Computed values

wurtzite AlN in P63mc, #186, (10-10) facet, 13.5 Å slab | LDA | electron affinity 3.21 eV [measured: AlN (wurtzite, P63mc): electron affinity = 1.9 eV (298 K)]
BiTeI, sheet, +0.75% in-plane biaxial strain | HSE06 (remark: doubtful) | electron affinity 4.15 eV
ordered Sr0.5Ca0.5H2 in Pmc21, #26, (010) facet, 20.8 Å slab | LDA | electron affinity 1.42 eV
2H-WS2 in P63/mmc, sheet, 1 layer | HSE06@PBE | electron affinity 3.45 eV [measured: WS2 (R3m): electron affinity = 3.62 eV (film, 1 layer, inverse photoemission with UPS)]